Calculated properties

trigonal Se in P3221 (+2% biaxial strain in the (0001) plane) was studied in r²SCAN+D3(BJ), where its volume equals 27 Å³/atom. Experiment gives unstrained Se (P3121) a volume of 27.26 Å³/atom (diffraction).
Within GFN1-xTB (tight binding), Bi6TeSe5 in P3m1 (biaxial ε∥ = +1%, (0001) plane) is found to have a volume of 28 Å³/atom.
Within PBE+D3(BJ), CdSnO2 in P4mm is found to have a volume of 17 Å³/atom.
InK2As in P6_3/mmc was studied in PET-MAD-S 1.6 (machine-learned potential), where its lowest optical phonon at the zone centre (negative if imaginary) equals -63.85 cm⁻¹.
Within PET-OMat-S (machine-learned potential), ordered Sc0.8Al0.2N in C2/m (remark: without LO-TO splitting) is found to have a highest zone-center phonon frequency of 646 cm-1.
Zn4Hg3MgS8 in Pm (+0.75% uniaxial strain parallel to [100]) was studied in DFT-PBEsol, where its hole mass (harmonic mean over directions) equals 0.319 m_e, its energy relative to the unstrained cell equals 0.221 meV/atom and its uniaxial stress, positive in tension equals 0.475 GPa.
Al3Ni in P-6m2 was studied in MACE-MPA-0 (machine-learned potential), where its formation energy equals -0.2 eV/atom. In experiments on Al3Ni (Pnma), the formation enthalpy is -150.62 kJ/mol, or -0.39028 eV/atom (298 K).
Al3As2Sb in P3m1 was studied in DFT-PBEsol, where its formation energy equals -0.3 eV/atom.